Calculated properties

Within HSE06+D3, 3R-molybdenum(IV) sulfide (R3m) is found to have a HSE06 maximum zone-center phonon frequency without the non-analytical term correction of 500 cm-1, a HSE06 Raman efficiency of the most intense line above 50 cm⁻¹ of 3813.4 10⁻⁹ per cm and steradian, an area of the most intense Raman band as a percentage of the total spectral area (HSE06) of 61 %, a sum of HSE06 scattering efficiencies of all Raman peaks above 50 cm⁻¹ excluding longitudinal optical phonons of 6202.8 10⁻⁹ per cm and steradian and a HSE06 Raman shift of the most intense line of 441 cm-1. Measurements on MoS2 (P63/mmc) find a highest zone-centre phonon of 470 cm⁻¹ (300 K, infrared reflectivity).
Cs<sub>2</sub>SnTe<sub>4</sub> (Pnma) was studied in HSE06+D3, where its HSE06 maximum zone-center phonon frequency without the non-analytical term correction equals 204 cm-1, its HSE06 Raman efficiency of the most intense line above 50 cm⁻¹ equals 38951.0 10⁻⁹ per cm and steradian, its area of the most intense Raman band as a percentage of the total spectral area (HSE06) equals 25 % and its sum of HSE06 scattering efficiencies of all Raman peaks above 50 cm⁻¹ excluding longitudinal optical phonons equals 158297 10⁻⁹ per cm and steradian.
Within HSE, Li<sub>2</sub>O<sub>16</sub>Ti<sub>6</sub>Zn<sub>3</sub> (P2<sub>1</sub>) is found to have a HSE06 maximum zone-center phonon frequency without the non-analytical term correction of 763 cm-1, an IR intensity of the strongest mode (HSE06) of 1930 km/mol per formula unit, a total IR intensity per unit volume (HSE06) of 106.06 km/mol per Å³ and a relative contribution of the most intense peak to the total infrared intensity at the HSE06 level of 6 %.
Within HSE, magnesium manganese silicate olivine is found to have a HSE06 maximum zone-center phonon frequency without the non-analytical term correction of 979 cm-1, an IR intensity of the strongest mode (HSE06) of 741 km/mol per formula unit, a total IR intensity per unit volume (HSE06) of 56.28 km/mol per Å³, a relative contribution of the most intense peak to the total infrared intensity at the HSE06 level of 17 % and a HSE06 frequency of the most intense IR mode of 871 cm-1.
Within HSE, triclinic nickel metavanadate is found to have a HSE06 maximum zone-center phonon frequency without the non-analytical term correction of 1063 cm-1, a HSE06 Raman efficiency of the most intense line above 50 cm⁻¹ of 717.1 10⁻⁹ per cm and steradian, a sum of HSE06 scattering efficiencies of all Raman peaks above 50 cm⁻¹ excluding longitudinal optical phonons of 3618.3 10⁻⁹ per cm and steradian and an area of the most intense Raman band as a percentage of the total spectral area (HSE06) of 20 %.
Within HSE, potassium thioantimonate (I-43m) is found to have a HSE06 maximum zone-center phonon frequency without the non-analytical term correction of 371 cm-1, a HSE06 differential Raman cross section per unit volume of the most intense peak between 150 and 450 cm⁻¹ of 674.9 10⁻⁹ per cm and steradian, a sum of HSE06 scattering efficiencies of all Raman peaks from 150 to 450 cm⁻¹ excluding longitudinal optical phonons of 1187.5 10⁻⁹ per cm and steradian, an area of the dominant Raman band in the 150–450 cm⁻¹ window normalised to the whole-spectrum area, from the HSE06 hybrid functional of 52 % and a Raman shift of the strongest line from 150 to 450 cm⁻¹ calculated with HSE06 of 358 cm-1. In experiments on K3SbS4 (Cmc21), the highest zone-centre phonon is 390 cm⁻¹ (powder, Raman).
Within HSE, CuAlSnSe4 (I-4) is found to have a HSE06 maximum zone-center phonon frequency without the non-analytical term correction of 352 cm-1, an IR intensity of the strongest mode (HSE06) of 664 km/mol per formula unit, a total IR intensity per unit volume (HSE06) of 8.32 km/mol per Å³, a relative contribution of the most intense peak to the total infrared intensity at the HSE06 level of 45 % and a HSE06 frequency of the most intense IR mode of 349 cm-1.
Within HSE, Pb<sub>4</sub>S<sub>4</sub>SnTe (R3m) is found to have a HSE06 maximum zone-center phonon frequency without the non-analytical term correction of 233 cm-1, an IR intensity of the strongest mode (HSE06) of 6336 km/mol per formula unit, a total IR intensity per unit volume (HSE06) of 38.16 km/mol per Å³ and a relative contribution of the most intense peak to the total infrared intensity at the HSE06 level of 60 %.
Within HSE, Ba2AuBi (Fm-3m) is found to have a HSE06 maximum zone-center phonon frequency without the non-analytical term correction of 84 cm-1, a HSE06 Raman efficiency of the most intense line above 50 cm⁻¹ of 3666.6 10⁻⁹ per cm and steradian, a sum of HSE06 scattering efficiencies of all Raman peaks above 50 cm⁻¹ excluding longitudinal optical phonons of 3666.6 10⁻⁹ per cm and steradian, an area of the most intense Raman band as a percentage of the total spectral area (HSE06) of 100 % and a HSE06 Raman shift of the most intense line of 84 cm-1.
Within HSE06+D3, BaHP (R3m) is found to have a HSE06 maximum zone-center phonon frequency without the non-analytical term correction of 2223 cm-1, a HSE06 Raman efficiency of the most intense line above 50 cm⁻¹ of 1912.3 10⁻⁹ per cm and steradian, an area of the most intense Raman band as a percentage of the total spectral area (HSE06) of 76 %, a sum of HSE06 scattering efficiencies of all Raman peaks above 50 cm⁻¹ excluding longitudinal optical phonons of 2523.4 10⁻⁹ per cm and steradian and a HSE06 Raman shift of the most intense line of 2223 cm-1.
Within HSE06+D3, phosphorus sesquisulfide (Pnma) is found to have a HSE06 maximum zone-center phonon frequency without the non-analytical term correction of 519 cm-1, a HSE06 Raman efficiency of the most intense line above 50 cm⁻¹ of 1846.0 10⁻⁹ per cm and steradian, an area of the most intense Raman band as a percentage of the total spectral area (HSE06) of 26 %, a sum of HSE06 scattering efficiencies of all Raman peaks above 50 cm⁻¹ excluding longitudinal optical phonons of 7142.7 10⁻⁹ per cm and steradian and a HSE06 Raman shift of the most intense line of 462 cm-1.
Within HSE, AgGaHg<sub>2</sub>S<sub>4</sub> (I-42m) is found to have a HSE06 maximum zone-center phonon frequency without the non-analytical term correction of 336 cm-1, a HSE06 differential Raman cross section per unit volume of the most intense peak between 150 and 450 cm⁻¹ of 1287.7 10⁻⁹ per cm and steradian, a sum of HSE06 scattering efficiencies of all Raman peaks from 150 to 450 cm⁻¹ excluding longitudinal optical phonons of 2059.0 10⁻⁹ per cm and steradian, an area of the dominant Raman band in the 150–450 cm⁻¹ window normalised to the whole-spectrum area, from the HSE06 hybrid functional of 30 % and a Raman shift of the strongest line from 150 to 450 cm⁻¹ calculated with HSE06 of 246 cm-1.
CaO<sub>6</sub>PbTi<sub>2</sub> (Pmc2<sub>1</sub>) was studied in HSE, where its HSE06 maximum zone-center phonon frequency without the non-analytical term correction equals 844 cm-1, its IR intensity of the strongest mode (HSE06) equals 3528 km/mol per formula unit, its total IR intensity per unit volume (HSE06) equals 144.38 km/mol per Å³, its relative contribution of the most intense peak to the total infrared intensity at the HSE06 level equals 21 % and its HSE06 frequency of the most intense IR mode equals 144 cm-1.
BaBiFMg (P4/nmm) was studied in HSE, where its HSE06 maximum zone-center phonon frequency without the non-analytical term correction equals 272 cm-1, its HSE06 Raman efficiency of the most intense line above 50 cm⁻¹ equals 1341.4 10⁻⁹ per cm and steradian, its sum of HSE06 scattering efficiencies of all Raman peaks above 50 cm⁻¹ excluding longitudinal optical phonons equals 2510.4 10⁻⁹ per cm and steradian, its area of the most intense Raman band as a percentage of the total spectral area (HSE06) equals 53 % and its HSE06 Raman shift of the most intense line equals 87 cm-1.
P2-type sodium cobalt oxide was studied in HSE, where its HSE06 maximum zone-center phonon frequency without the non-analytical term correction equals 684 cm-1, its IR intensity of the strongest mode (HSE06) equals 1385 km/mol per formula unit, its total IR intensity per unit volume (HSE06) equals 46.15 km/mol per Å³, its relative contribution of the most intense peak to the total infrared intensity at the HSE06 level equals 81 % and its HSE06 frequency of the most intense IR mode equals 558 cm-1. When NaCoO2 (R-3m) is measured, the highest zone-centre phonon is 586 cm⁻¹ (powder, Raman scattering).
Within HSE, Ni2Te3O8 (C2/c) is found to have a HSE06 maximum zone-center phonon frequency without the non-analytical term correction of 776 cm-1.